Simulation summary

Compound & Symmetry & Case & Method & Remark & Result & observed \\
\hline
Mg$_2$CoAl & P6$_3$/mmc & - & r²SCAN & - & density 3.394 g/cc; mean NN distance 2.617 Å; cell parameter a 4.210 Å; c lattice constant 8.577 Å; ⟨d$_{NN}$⟩ (Co site, 11-fold coordination) 2.722 Å & - \\
La2AgSi & Fm-3m & - & r²SCAN & doubtful: differences from other cells or methods may come from unequal k-meshes, smearings or other settings & shear modulus (VRH average) 21.65 GPa; Hill-averaged Young's modulus 58.09 GPa; elastic stiffness coefficient c$_{11}$ 84.90 GPa; elastic stiffness coefficient c$_{12}$ 49.10 GPa; elastic stiffness coefficient c$_{44}$ 24.59 GPa & - \\
Mg$_2$Cd$_2$S$_3$Se & R3m & - & r²SCAN & - & electron effective mass 0.20 m_0 & - \\
Hg$_2$MgTe$_3$ & P$\bar{3}$m1 & - & BEEF-vdW & - & formation energy -0.17 eV per atom & - \\
ZnHg$_5$S$_2$Te$_4$ & P3m1 & - & Stillinger-Weber (force field) & - & lowest optical-branch frequency at the BZ center (negative for an imaginary mode) 20.10 cm^-1 & - \\
YPdSb$_2$ & P4/nmm & - & PBEsol & - & θ$_D$ from the mean sound velocity 232.9 K & - \\
Al4Te2SeS & R3m & - & HSE06+D3(BJ) & - & electron effective mass 0.40 m_0 & - \\
CuAlTe$_2$ & I$\bar{4}$2d & -1.5% biaxial strain in the (001) plane & PBEsol & - & hole effective mass m$_h$* harmonically averaged over directions 0.245 m_0; total energy per atom referenced to zero strain 2.825 meV/atom; half-trace of the in-plane stress tensor (compression negative) -1.112 GPa & - \\
SrGa$_2$AsPO$_7$ & R3 & - & PBEsol & - & electron effective mass 2.08 m_0 & - \\
C$_8$H$_8$N$_2$O$_2$ & C2/c & at 4.5 GPa & HISS & - & calculated bandgap energy 3.58 eV & - \\
Nb$_7$Co & Pm$\bar{3}$ & - & MACE-MPA-0 (machine-learned potential) & - & bulk modulus 167 GPa & - \\
Hg$_2$Cu$_2$S$_3$Te & Cm & - & r²SCAN & - & ⟨d$_{NN}$⟩ (Cu site, 4-fold coordination) 2.380 Å & - \\
Cu$_2$MnSnS$_4$ & Fmm2 & - & r²SCAN & - & formation energy -0.63 eV per atom & - \\
Nb2S2SeTe & - & sheet & r²SCAN & - & mean NN distance 2.544 Å; thickness between the outermost atoms 3.456 Å; cell parameter a 3.469 Å; cell parameter along the b axis 6.023 Å; ⟨d$_{NN}$⟩ (Nb site, 6-fold coordination) 2.596 Å & - \\
KAcCl$_4$ & Imma & - & r²SCAN & - & electron effective mass 0.94 m_0 & - \\
ZrSeS$_4$ & P2/m & - & DD-RSH-CAM & - & calculated lowest direct band-gap energy E$_{dir}$ 1.583 eV & - \\
delafossite CuInO$_2$ & - & -0.5% uniaxial strain along [1-100] & SevenNet-l3i5+D3(BJ) (machine-learned potential) & without LO-TO splitting & highest-frequency Γ mode without LO–TO splitting 637 cm^-1 & unstrained CuInO2 (3-layer polytype, R-3m): highest zone-centre phonon = 678 cm⁻¹ (powder, Raman) \\
CaRuC & P4/nmm & - & HSE06 & - & elastic stiffness coefficient c$_{33}$ 71.72 GPa; elastic stiffness coefficient c$_{44}$ 14.93 GPa; VRH Poisson's ratio 0.234; longitudinal sound velocity v$_l$ (polycrystalline) 5.242 km s⁻¹; speed of sound (shear waves, polycrystal) 3.087 km s⁻¹; θ$_D$ from the mean sound velocity 380.8 K & - \\
YFeGe$_2$ & Cmcm & - & HSE06 & - & volume 17.6 Å3/atom & - \\
AuCuO2 & R-3m & - & PBEsol & - & density 8.668 g/cc; mean NN distance 1.886 Å; cell parameter a 3.479 Å; c lattice constant 16.04 Å; ⟨d$_{NN}$⟩ (Au site, 6-fold coordination) 2.197 Å & - \\
InY$_2$Pd$_3$ & P4/mmm & - & HSE06 & - & calculated bandgap energy 0.00 eV & - \\
Ta$_2$TiMoSi$_4$ & Pmm2 & +1% uniaxial strain along [010] & HSE06 & - & density of states within about 0.2 eV of the Fermi energy 0.296 states/eV per atom; total energy per atom referenced to zero strain 1.259 meV/atom; tension-positive uniaxial stress 2.550 GPa & - \\
NbW$_3$Se$_8$ & Imm2 & - & GFN1-xTB (tight binding) & - & density of states within about 0.4 eV of the Fermi energy 0.358 states/eV per atom & - \\
Pt$_2$NiTi$_3$ & R3m & - & r²SCAN+rVV10 & - & density of states within about 0.2 eV of the Fermi energy 1.010 states/eV per atom & - \\
Pb$_2$SnS$_3$ & Pmmn & -1% biaxial strain in the (001) plane & PBEsol & - & total energy per atom referenced to zero strain 2.698 meV/atom; half-trace of the in-plane stress tensor (compression negative) -1.709 GPa & - \\
urea (CH$_4$N$_2$O) & - & - & AFQMC & - & cohesion energy 4.202 eV per atom & - \\
MnCo$_2$Ga$_3$ & P4/mmm & - & PBEsol+DMFT & - & largest screened d-shell local moment in the paramagnetic phase 2.790 μB; maximum equal-time d-shell moment 3.138 μB & - \\
BeHgMg$_{2}$Te$_{4}$ & P3m1 & - & SevenNet-0 (machine-learned potential) & - & elastic stiffness coefficient c$_{44}$ 10.85 GPa; VRH Poisson's ratio 0.357; longitudinal sound velocity v$_l$ (polycrystalline) 3.417 km s⁻¹; speed of sound (shear waves, polycrystal) 1.611 km s⁻¹; θ$_D$ from the mean sound velocity 170.4 K & - \\
Pb$_3$GeO$_5$ & P$\bar{4}$3m & - & rSCAN & - & calculated bandgap energy 1.87 eV & - \\
Y$_5$Ge$_2$O$_{12}$ & C2/m & - & PBEsol & - & volume 12.5 Å3/atom & - \\
KHgBr3 & Pm-3m & on the lattice of TlHgBr3 & r²SCAN & - & mean NN distance 2.996 Å; ⟨d$_{NN}$⟩ (K site, 12-fold coordination) 3.913 Å & - \\
MoZr$_5$N$_5$ & C2/m & on the lattice of HfZr5N5 & LDA & - & density of states within about 0.4 eV of the Fermi energy 0.525 states/eV per atom & - \\